Q: What does DFT-HSE06 give for a neutral V_W center in Nb5W2 [No. 139] (35-atom cell, W-rich growth conditions) (remark: doubtful: it includes the strain energy of another functional's geometry)?
A: The formation energy is 4.12 eV.

Q: What does DFT-HSE06 give for a (110) film of TiAg2Al (about 8 Å thick)?
A: The maximum local spin moment is 1.564 μ_B.

Q: What does DFT (LDA) give for a Mo_W center (site 1 of 2) in S8SnVW2 [No. 8] (1 in every 4 substituted) (remark: doubtful: it includes the strain energy of another functional's geometry)?
A: The substitution energy E_sub is -0.26 eV.

Q: What does DFT-PBEsol give for NNb [No. 109]?
A: The E_form is -1.35 eV atom⁻¹.
As measured, NNb (phase not stated) has a formation enthalpy of -246.7 kJ/mol, or -1.278 eV/atom (298 K).

Q: What does DFT-r2SCAN give for a (100) film of MnSiSr (≈10-Å-thick layer with the outermost Sr substituted by Ca, indices in the ordered crystal's lattice basis)?
A: The theoretical Eg is 0.00 eV.

Task: estimate the DFT-HSE06 result for a Br_At center in AtFr [No. 221] (1 in every 16 substituted).
Answer: lattice parameter a 4.784 angstrom, ⟨d⟩ from the doped site to its 8 NNs 4.056 angstrom and volume change per atom -1.293 %

Task: estimate the vdW-DF-C09 result for GePd4Se8 [No. 166].
Answer: average DOS within approximately ±0.4 eV of the Fermi level 0.458 states/eV per atom

Q: What does r2SCAN+D3(BJ) give for a neutral V_Se center (site 1 of 4) in GaIn3Se2Te2 [No. 156] (48 atoms per supercell)?
A: The theoretical energy separation between the highest filled and lowest empty states is 0.182 eV.

Task: estimate the vdW-DF2 result for a Sn_Ta center in M'-GdO4Ta (1 in every 4 substituted).
Answer: net spin magnetisation per cell 27 μ_B and maximum local spin moment 6.744 μ_B

Task: estimate the r2SCAN+rVV10 result for a Hf_Zr center in S2Zr [No. 186] (1 in every 8 substituted).
Answer: substitution energy E_sub 0.00 eV

Task: estimate the DFT-r2SCAN result for a (001) film of GeHgRb2Se4 (≈14-Å-thick layer with the outermost Se substituted by S, indices in the ordered crystal's lattice basis).
Answer: theoretical Eg 0.00 eV

Q: What does PBEsol+DMFT give for FeSeTe [No. 10]?
A: The largest long-lived d-shell local moment in the paramagnetic state is 0.208 μ_B and the max. instantaneous d moment is 1.620 μ_B.

Q: What does r2SCAN+SOC give for a neutral N interstitial in TiMoAl6 [P4/mmm] (32-atom cell)?
A: The average DOS within approximately ±0.4 eV of the Fermi level is 0.286 states/eV per atom.

Task: estimate the r2SCAN+rVV10 result for angelellite (As2Fe4O11) (remark: not the ground state).
Answer: maximum local spin moment 4.046 μ_B
Experiment gives it an ordered moment of 3.34 μB (for Fe, neutron powder diffraction).

Task: estimate the r2SCAN+rVV10 result for Ca2MoO5 [I4mm].
Answer: median optical transition energy 7.746 eV

Q: What does r2SCAN+rVV10 give for a Re_Mn center in Ag3MnSe4 [No. 121] (1 in every 4 substituted) (remark: doubtful: it includes the strain energy of another functional's geometry)?
A: The substitution energy E_sub is 0.65 eV.

Q: What does DFT-HSE06 give for the (100) surface of Cs2SnCl2I2 [I4/mmm] (8.3 Å film)?
A: The conduction band minimum below the vacuum level is 2.55 eV.

Task: estimate the DFT-r2SCAN result for the (001) surface of ZrAg4 [Immm] (21.8 Å film).
Answer: E_vac − EF 3.42 eV

Q: What does DFT-r2SCAN give for In3Al6BC2 [C2/m]?
A: The volume is 16.8 A^3/atom.

Q: What does DFT-r2SCAN give for a N_O center (2-fold site) in MgMoO4 [No. 15] (1 in every 24 substituted)?
A: The net spin magnetisation per cell is 1 μ_B and the maximum local spin moment is 0.594 μ_B.

Task: estimate the r2SCAN+SOC result for the (010) surface of Ba2GeNAs [P21/m] (6.3 Å film) (remark: doubtful: it includes the strain energy of another functional's geometry).
Answer: γ_surf 0.46 J/m^2

Task: estimate the HISS result for BaLaO [No. 129] (remark: doubtful: it relaxed to a cell whose proportions differ from the given one's by over 8%).
Answer: average DOS within approximately ±0.4 eV of the Fermi level 0.864 states/eV per atom

Task: estimate the DFT-PBEsol result for a neutral In-on-Sc antisite (site 3 of 3) in Sc3InN4 [Cmmm] (32-atom cell, from the pure elements).
Answer: formation energy 4.54 eV

Q: What does r2SCAN+SOC give for a Ba_Mg center (12-fold site) in Mg2Si [No. 62] (1 in every 16 substituted) (remark: doubtful: it includes the strain energy of another functional's geometry)?
A: The substitution energy E_sub is 0.85 eV.